BiTeCl [P63mc] by r2SCANh => ΔE_f -0.69 eV/atom [measured: formation enthalpy -165.2 kJ/mol (298 K, from decomposition vapour pressure data)]
orthoferrite SmFeO3 [Pnma] by PBEsol => ΔE_f -2.44 eV/atom [measured: formation enthalpy -1355 kJ/mol, or -2.809 eV/atom (298.15 K, solid-state electrochemical cells and DSC)]